Calculated properties

Crystal  Symmetry  System  Theory  Remark  Result  observed
Cu3LiNa2C6  R32  -  r2SCAN+rVV10  doubtful: it includes the strain energy of another functional's geometry  formation energy from the elements 0.31 eV per atom  -
Sn3VS4Te4  P3m1  -  HSE06 hybrid DFT  -  density of states N(E) averaged over approximately EF ± 0.4 eV 0.244 states/eV per atom; degree of spin polarisation around EF 13.50 %; largest single-site spin moment (m_max) 1.957 μ_B  -
MgTe  P-3m1  -  r2SCAN+D3(BJ)  -  elastic modulus C13 10.86 GPa; elastic modulus C33 21.99 GPa; elastic modulus C44 6.89 GPa; VRH Poisson's ratio 0.314  -
Pt8Co2Mn  C2/m  -  PBEsol+DMFT  -  largest long-lived d-shell local moment in the paramagnetic state 3.809 μ_B; largest instantaneous d-electron local moment 3.936 μ_B  -
SnCoCu2  F-43m  -  SevenNet-0 (machine-learned potential)  -  elastic modulus C11 119.9 GPa; elastic modulus C12 140.5 GPa; elastic modulus C44 38.21 GPa  -
HgCa2O2Cl2  C2/m  -  DFT (PBEsol)  -  hole eff. mass (directional harmonic avg.) 1.445 m_e  -
In3Rh4Mg  Cmmm  -  PET-OMAD-S (machine-learned potential)  -  formation energy from the elements -0.49 eV per atom  -
Sr2ZrO2S2  I4/mmm  -  DFT-LDA  -  low-frequency dielectric constant 31.3  -
MgFe2MnN  P4/mmm  -  MACE-MPA-0 (machine-learned potential)  -  cell volume per atom 11.5 Å3/atom  -
AgCr2Se4  Fd-3m  parallel spins  r2SCAN meta-GGA  -  largest single-site spin moment (m_max) 3.120 μ_B  -
Ni7W  I4/mmm  -  MACE-MPA-0 (machine-learned potential)  -  formation energy from the elements -0.04 eV per atom  -
Al4Se3S  P3m1  -  PET-OMat-S+D3(BJ) (machine-learned potential)  -  formation energy from the elements -0.71 eV per atom  -
Zr2N2Te  Immm  +3% biaxial strain in the (001) plane, other dimensions held  AM05  -  photon energy at which the absorption coefficient reaches 10 μm⁻¹ 2.106 eV; power reflection coefficient at 589 nm 38.83 %; index of refraction at 589 nm 4.253; imaginary part of the refractive index at 589 nm 0.465; index of refraction at 193 nm 2.069; imaginary part of the refractive index at 193 nm 1.722  -
Ga6PtCa  P4/mmm  biaxially strained by -0.5% in the (001) plane  PET-OMAD-S (machine-learned potential)  -  cell volume per atom 18.6 Å3/atom  -
Pt4SnS3Se7  P3m1  biaxially strained by -0.75% in the (0001) plane  r2SCAN+D3(BJ)  -  cell volume per atom 21.2 Å3/atom  -
CdPb4Se2Te3  R3m  -  SG4  -  effective mass of electrons 0.55 m_e  -
In2AgPSe2  I-4m2  -  PET-OMat-S (machine-learned potential)  -  cell volume per atom 28.1 Å3/atom  -
WVTe4  Cm  -  SevenNet-0 (machine-learned potential)  doubtful: it includes the strain energy of another functional's geometry  formation energy from the elements -0.29 eV per atom  -
PdPt2Ni2Ru  I-4m2  -  HSE06 hybrid DFT  -  density of states N(E) averaged over approximately EF ± 0.4 eV 0.545 states/eV per atom  -
tetragonal Nb4N3  -  under uniaxial strain of +1.5% in the [110] direction, other dimensions fixed  r2SCAN meta-GGA  -  mean NN distance 2.180 angstrom; minimum first-shell distance around Nb 2.154 angstrom; distance from niobium to the furthest atom in its first coordination sphere 2.236 angstrom  -
Al2Ga2B3As7  R3m  at 10 GPa  r2SCAN meta-GGA  -  unit-cell parameter a 3.620 angstrom; unit-cell parameter c 63.63 angstrom; crystallographic density Dx 5.176 g/cm³; mean NN distance 2.177 angstrom; minimum first-shell distance around Al 2.302 angstrom; distance from aluminum to the furthest atom in its first coordination sphere 2.388 angstrom  -
PbNi2Br6  P-31m  -  DFT-LDA  without LO-TO splitting  highest optical phonon frequency at Γ 201 cm⁻¹  -
C18H10Cl2O2S2  P-1  at 0.5 GPa  vdW-DF-cx  doubtful  hole eff. mass (directional harmonic avg.) 6.551 m_e  -
PtVTi2N  P4/mmm  biaxially strained by -0.5% in the (110) plane  vdW-DF-C09  -  density of states N(E) averaged over approximately EF ± 0.2 eV 0.680 states/eV per atom; energy relative to the unstrained structure 0.864 meV per atom; average in-plane normal stress (+ tensile, − compressive) -2.244 GPa  -
PdO2F  C222_1  biaxially strained by +3% in the (010) plane  HSE06 hybrid DFT  -  density of states N(E) averaged over approximately EF ± 0.2 eV 0.369 states/eV per atom  -
Pd4Pt2NbZr  P4/mmm  -  DFT (PBEsol)  -  power reflection coefficient at 589 nm 60.02 %; index of refraction at 589 nm 4.902; imaginary part of the refractive index at 589 nm 3.769; index of refraction at 193 nm 1.038; imaginary part of the refractive index at 193 nm 1.971  -
ZnY2SiN4  I-42m  -  HSE06 hybrid DFT  -  cell volume per atom 14.1 Å3/atom  -
pyrochlore-type indium disilicate  -  biaxially strained by +2% in the (001) plane  HSE06 hybrid DFT  -  computed energy band gap 3.46 eV  -
AlZn2NaSe4  P1  -  r2SCAN meta-GGA  doubtful: it includes the strain energy of another functional's geometry  ΔE relative to the I-42m configuration 25.59 meV per atom  -
C4H4Cl2  P-1  at 3 GPa  sX-LDA  -  computed energy band gap 2.82 eV  -
X2-yttrium monosilicate  C2/c  biaxially strained by +1.5% in the (010) plane  DFT (PBEsol)  doubtful  hole eff. mass (directional harmonic avg.) 1.850 m_e  -
cubic SRO  Pm-3m  -  rSCAN  -  net magnetic moment μ 0.43 Bohr magnetons per atom  SrRuO3 (orthorhombic perovskite, Pnma): saturation moment per atom = 0.32 μB (single crystal, magnetization)